DFT results

barium metatantalate [P4/mmm] by MACE-MPA-0 (machine-learned potential) => V/N 15 Å³/atom
CaAlLaGa [F-43m] by vdW-DF-C09 => V/N 26 Å³/atom
Au2 Mg1 Sn1 Zn1 [P3m1] by PET-MAD-S 1.6 (machine-learned potential) => C44 7.53 GPa, Poisson's ratio from the Hill-averaged bulk and shear moduli 0.396, longitudinal wave speed cL in a polycrystal 3.055 km/s, shear sound speed (polycrystalline) 1.267 km/s, Debye temperature from elastic wave velocities 157.6 K
As1 Au1 Ba1 Ca1 [F-43m] by GGA-PBEsol => softest optical mode frequency at q = 0 (negative if unstable) 62.11 1/cm, birefringence Δn (ne − no) 0.000
C1 Pb1 Si1 [Cm] by HSE => softest optical mode frequency at q = 0 (negative if unstable) -45.31 1/cm
B2 Ga1 O1 S5 Sr1 [P1] by GGA-PBEsol => N(E) within ~0.4 eV of EF 0.185 states/eV per atom, isotropic shear modulus μ (Hill approximation) 19.50 GPa, VRH Young's modulus 51.60 GPa, frequency of the highest optical mode at Γ in the computed cell 1251 1/cm, Poisson's ratio from the Hill-averaged bulk and shear moduli 0.323, longitudinal wave speed cL in a polycrystal 4.843 km/s
Ag2 Gd1 Si2 [I4/mmm] by PBEsol+U => N(E) within ~0.4 eV of EF 0.238 states/eV per atom, largest local spin magnetic moment μ_spin 6.911 μ_B
Ce1 Fe1 Ge3 [I4mm], uniaxially strained by +2% along [001], zero transverse strain by DFT-LDA => ΔE vs. the undeformed cell 3.225 meV/atom, σ (uniaxial, tension positive) 3.656 GPa
N2 O1 Si1 Ti1 [I4mm] by r2SCAN+rVV10 => directional harmonic mean hole mass ⟨1/mh*⟩⁻¹ 0.717 m_e
Cs1 K1 S1 [R-3m] by TASK => CBM effective mass 0.43 m_e
Ag1 In1 Se4 Zn2 [I-42m] by vdW-DF3-opt2 => calculated minimum vertical band gap 0.322 eV
Ag1 Au1 Sr1 [P-6m2] by mBEEF (remark: doubtful: it includes the strain energy of another functional's geometry) => ΔHf -0.6 eV atom⁻¹
wolframite indium tantalate, biaxial ε∥ = +1%, (001) plane by vdW-DF3-opt1 => V/N 12 Å³/atom [experiment: unstrained InTaO4 (P2/c): volume 11.98 Å³/atom (diffraction)]
Ag1 Ca2 N1 Rh1 [P4/mmm] by GGA-PBEsol => V/N 19 Å³/atom
Au1 In2 Nb1 [P4/mmm] by GGA-PBEsol (remark: without LO-TO splitting) => ω_max(Γ) 200 1/cm
Sr2NiSi3 [Pmm2] by GGA-PBEsol => V/N 22 Å³/atom
Hf2 N1 Si1 [P63/mmc] by HSE (remark: without LO-TO splitting) => ω_max(Γ) 535 1/cm
S1 Se1 Te2 Zr2 [P3m1], [11-20] axis strained uniaxially by +1.6% by rVV10 => softest optical mode frequency at q = 0 (negative if unstable) 18.33 1/cm
Fe1 P1 Te1 [P21/c] by HSE => density 7.303 g/cc, average distance from each atom to its closest neighbor 2.315 Å, lattice constant a 5.994 Å, lattice parameter b 5.933 Å, cell parameter along the c axis 5.986 Å, conventional unit-cell parameter β 113.6 deg
gallium antimonide-I, +1.2% shear deformation between [001] and [110] by N12 => ΔE vs. the undeformed cell 0.447 meV/atom, τ 0.444 GPa
Ni2In-type Mg2Sn [P63/mmc] by DFT-LDA => ΔHf 0.0 eV atom⁻¹ [experiment: Mg2Sn (antifluorite, Fm-3m): formation enthalpy -76.57 kJ/mol (300 K)]
Al2 As3 B1 [I-4m2], biaxial ε∥ = -0.75%, (001) plane by r²SCAN => lattice constant a 3.748 Å, cell parameter along the c axis 16.68 Å, density 4.106 g/cc, average distance from each atom to its closest neighbor 2.298 Å, shortest As–neighbor distance in the first coordination shell 2.195 Å, maximum first-shell bond length around arsenic 2.416 Å
Hg1 S3 Te1 Zn3 [Pmm2] by HSE => calculated minimum vertical band gap 1.140 eV
Ca1 Nb1 O6 Sb1 [Cm] by DD-r2SCANH => calculated bandgap 5.8 eV